Computed values

Within HSE06, trigonal BiClPo (P3m1, #156) is found to have a theoretical minimum direct band gap of 1.34 eV and a theoretical band gap with SOC of 0.00 eV.
monoclinic RbTe₃UZn (P2₁/m, #11) was studied in r²SCAN+rVV10, where its theoretical minimum direct band gap equals 0.11 eV and its theoretical band gap with SOC equals 0.00 eV.
rhombohedral CaI₆Li₂Mn (R3, #146) was studied in r²SCAN+U+rVV10, where its theoretical minimum direct band gap equals 3.69 eV and its theoretical band gap with SOC equals 3.31 eV.
Within HSE06, rhombohedral Ba₃O₆RhTl (R-3c, #167) is found to have a theoretical minimum direct band gap of 2.16 eV, a theoretical band gap with SOC of 1.99 eV and a theoretical lowest direct bandgap including spin-orbit interaction of 2.10 eV.
triclinic FSe (P1, #1) was studied in HSE06, where its theoretical minimum direct band gap equals 2.57 eV and its theoretical band gap with SOC equals 2.24 eV.
K2CaUSe4 (P2/m) was studied in HSE06, where its theoretical minimum direct band gap equals 2.51 eV.
LiZnCl3 (Cmc21) was studied in HSE06, where its theoretical minimum direct band gap equals 5.88 eV and its theoretical band gap with SOC equals 5.86 eV.
rhombohedral Cl₈Li₃Pu (R-3m, #166) was studied in r²SCAN+rVV10, where its theoretical minimum direct band gap equals 0.35 eV and its theoretical band gap with SOC equals 0.41 eV.
rhombohedral BiLa₃Te₃ (R-3, #148) was studied in HSE06, where its theoretical minimum direct band gap equals 0.91 eV, its theoretical band gap with SOC equals 0.49 eV and its theoretical lowest direct bandgap including spin-orbit interaction equals 0.50 eV.
tetragonal AmMo₂NaO₈ (I-4, #82) was studied in HSE06, where its theoretical minimum direct band gap equals 3.47 eV.
Within r²SCAN+rVV10, monoclinic C₁₀H₁₈O₄ (P2₁/c, #14) is found to have a theoretical minimum direct band gap of 5.67 eV.
monoclinic I₅Na₄Rb (C2/m, #12) was studied in r²SCAN+rVV10, where its theoretical minimum direct band gap equals 4.30 eV and its theoretical band gap with SOC equals 3.98 eV.
triclinic As₂Bi₃O₁₀ (P-1, #2) was studied in HSE06, where its theoretical minimum direct band gap equals 1.00 eV and its theoretical band gap with SOC equals 0.96 eV.
monoclinic Ba₂Cu₂PaS₅ (C2/m, #12) was studied in HSE06, where its theoretical minimum direct band gap equals 1.31 eV.
orthorhombic CaF₈MoNa₂ (Pmmm, #47) was studied in HSE06, where its theoretical minimum direct band gap equals 3.29 eV.
tetragonal InTe (I4/mcm) was studied in HSE06, where its theoretical minimum direct band gap equals 0.20 eV, its theoretical band gap with SOC equals 0.15 eV and its theoretical lowest direct bandgap including spin-orbit interaction equals 0.19 eV. When InTe (I4/mcm) is measured, the band gap is 0.4 eV (tetragonal TlSe-type, 77 K, scanning tunnelling spectroscopy).
Within HSE06, orthorhombic CsCu₂F₇Tl₂ (Immm, #71) is found to have a theoretical minimum direct band gap of 3.65 eV and a theoretical band gap with SOC of 3.62 eV.
rhombohedral RbBrF₆ (rubidium hexafluorobromate) (R-3m, #166) was studied in HSE06, where its theoretical minimum direct band gap equals 5.20 eV, its theoretical band gap with SOC equals 4.93 eV and its theoretical lowest direct bandgap including spin-orbit interaction equals 4.96 eV.
SiH2SeS (P1) was studied in HSE06, where its theoretical minimum direct band gap equals 2.11 eV and its theoretical band gap with SOC equals 1.62 eV.
NaCuUSe3 (Cmcm) was studied in HSE06, where its theoretical minimum direct band gap equals 2.21 eV.
orthorhombic As₂Ga₅PS₃ (Pmm2, #25) was studied in HSE06, where its theoretical minimum direct band gap equals 2.06 eV and its theoretical band gap with SOC equals 2.05 eV.
Within HSE06, orthorhombic AlF₅Hg (Immm, #71) is found to have a theoretical minimum direct band gap of 5.10 eV, a theoretical band gap with SOC of 4.77 eV and a theoretical lowest direct bandgap including spin-orbit interaction of 4.94 eV.
trigonal ZnCm₆Si₂S₁₄ (P3, #143) was studied in HSE06, where its theoretical minimum direct band gap equals 3.05 eV and its theoretical band gap with SOC equals 2.85 eV.
triclinic C₁₂H₁₆Cl₂N₄O₅ (P-1, #2) was studied in r²SCAN+rVV10, where its theoretical minimum direct band gap equals 2.89 eV.